Computed values

## NaSnSi [P4/nmm]
PET-MAD-S 1.6 (machine-learned potential) results
remark: without LO-TO splitting
highest zone-center phonon frequency: 264 cm⁻¹

## IrRhAg2 [P3m1]
PET-OMat-S (machine-learned potential) results
remark: without LO-TO splitting
highest zone-center phonon frequency: 207 cm⁻¹

## antiperovskite InTi₃C, using the Ti₃AlC cell parameters
PET-OMat-S (machine-learned potential) results
remark: without LO-TO splitting
highest zone-center phonon frequency: 693 cm⁻¹

## VTaN2 [Imm2]
GGA-PBEsol results
remark: without LO-TO splitting
highest zone-center phonon frequency: 675 cm⁻¹

## B2 RuZr [Pm-3m, No. 221]
WC results
remark: without LO-TO splitting
highest zone-center phonon frequency: 189 cm⁻¹

## trigonal AlYN₂ [P3m1, No. 156]
MACE-MPA-0+D3(BJ) (machine-learned potential) results
remark: without LO-TO splitting
highest zone-center phonon frequency: 677 cm⁻¹

## NaZnN [F-43m]
GGA-PBEsol results
remark: without LO-TO splitting
highest zone-center phonon frequency: 405 cm⁻¹

## rhombohedral ordered Ga₀.₅Al₀.₅Sb [R-3m, No. 166]
GGA-PBEsol results
remark: without LO-TO splitting
highest zone-center phonon frequency: 212 cm⁻¹

## cubic cadmium fluoride, pressure: 10 GPa
GGA-PBEsol results
remark: without LO-TO splitting
highest zone-center phonon frequency: 349 cm⁻¹
measured: CdF2 (Fm-3m) at ambient pressure: highest zone-centre phonon 315 cm⁻¹ (300 K, Raman scattering)

## tetragonal TiSiO₄ (titanium orthosilicate) [I-4m2, No. 119]
GGA-PBEsol results
remark: without LO-TO splitting
highest zone-center phonon frequency: 798 cm⁻¹

## cubic AlIrCuTi [F-43m, No. 216]
PET-OMAD-S (machine-learned potential) results
remark: without LO-TO splitting
highest zone-center phonon frequency: 303 cm⁻¹

## YGaN2 [P-4m2]
LDA results
remark: without LO-TO splitting
highest zone-center phonon frequency: 622 cm⁻¹

## rhombohedral TiSiC₂ [R3m, No. 160]
MACE-MPA-0 (machine-learned potential) results
remark: without LO-TO splitting
highest zone-center phonon frequency: 615 cm⁻¹

## chalcopyrite silver aluminum selenide
PET-OMAD-S (machine-learned potential) results
remark: without LO-TO splitting
highest zone-center phonon frequency: 349 cm⁻¹

## delta-Ni₂Al₃
GGA-PBEsol results
remark: without LO-TO splitting
highest zone-center phonon frequency: 380 cm⁻¹

## trigonal Bi₂Mg₂Ca [P-3m1, No. 164]
GGA-PBEsol results
remark: without LO-TO splitting
highest zone-center phonon frequency: 234 cm⁻¹

## rhombohedral ZnSiN₂ (zinc silicon nitride) [R3m, No. 160]
GGA-PBE results
remark: without LO-TO splitting
highest zone-center phonon frequency: 985 cm⁻¹

## ZrRuPtSi2 [I-4m2]
SevenNet-0 (machine-learned potential) results
remark: without LO-TO splitting
highest zone-center phonon frequency: 495 cm⁻¹

## TiS [P-6m2]
GFN1-xTB (tight binding) results
remark: without LO-TO splitting
highest zone-center phonon frequency: 291 cm⁻¹

## PdHg2 [P4/mmm]
GGA-PBEsol results
remark: without LO-TO splitting
highest zone-center phonon frequency: 180 cm⁻¹

## trigonal In₃CuAg [P3m1, No. 156]
SevenNet-l3i5 (machine-learned potential) results
remark: without LO-TO splitting
highest zone-center phonon frequency: 138 cm⁻¹

## trigonal Hf₂TaC₃ [P-3m1, No. 164]
PET-OMat-S (machine-learned potential) results
remark: without LO-TO splitting
highest zone-center phonon frequency: 650 cm⁻¹

## tetragonal Ru₂GeHf [P4/mmm, No. 123]
MACE-MPA-0 (machine-learned potential) results
remark: without LO-TO splitting
highest zone-center phonon frequency: 229 cm⁻¹

## hexagonal ordered Ta₀.₅Nb₀.₅N [P-6m2, No. 187]
MACE-MPA-0 (machine-learned potential) results
remark: without LO-TO splitting
highest zone-center phonon frequency: 566 cm⁻¹

## trigonal AlAg [P-3m1, No. 164]
SevenNet-l3i5 (machine-learned potential) results
remark: without LO-TO splitting
highest zone-center phonon frequency: 284 cm⁻¹

## 3R-copper gallium oxide, pressure: 5 GPa
vdW-DF-cx results
remark: without LO-TO splitting
highest zone-center phonon frequency: 718 cm⁻¹
measured: CuGaO2 (rhombohedral delafossite, R-3m) at ambient pressure: highest zone-centre phonon 729 cm⁻¹ (Raman spectroscopy)

## L12 Co₃Ta
GGA-PBEsol results
remark: without LO-TO splitting
highest zone-center phonon frequency: 266 cm⁻¹

## antifluorite sodium selenide [Fm-3m, No. 225], pressure: 3 GPa
GGA-PBEsol results
remark: without LO-TO splitting
highest zone-center phonon frequency: 197 cm⁻¹

## cuprite cuprous oxide, pressure: 12 GPa
GGA-PBEsol results
remark: without LO-TO splitting
highest zone-center phonon frequency: 741 cm⁻¹
measured: Cu2O (cuprite, Pn-3m) at ambient pressure: highest zone-centre phonon 605 cm⁻¹ (single crystal, infrared reflectance with Kramers-Kronig transformation)

## w-boron nitride, biaxial ε_∥ = +2%, (10-10) plane
GGA-PBEsol results
remark: without LO-TO splitting
highest zone-center phonon frequency: 1092 cm⁻¹
measured: unstrained BN (hexagonal, AA' stacking, P63/mmc): highest zone-centre phonon 1366 cm⁻¹ (Raman spectroscopy)

## hexagonal NbHfC₂ [P-6m2, No. 187]
GGA-PBEsol results
remark: without LO-TO splitting
highest zone-center phonon frequency: 676 cm⁻¹

## zinc-blende silicon carbide
GGA-PBEsol results
remark: without LO-TO splitting
highest zone-center phonon frequency: 789 cm⁻¹
measured: highest zone-centre phonon 797.5 cm⁻¹ (3C (zinc blende), 292 K, FTIR reflectance)